Simulation summary

compound  symmetry  method  atomic volume [Å^3/atom]  measured
platinum disulfide (PtS₂)  Fd-3m  DFT (PBEsol)  20.3  PtS2 (P-3m1): volume 18.26 Å³/atom (diffraction)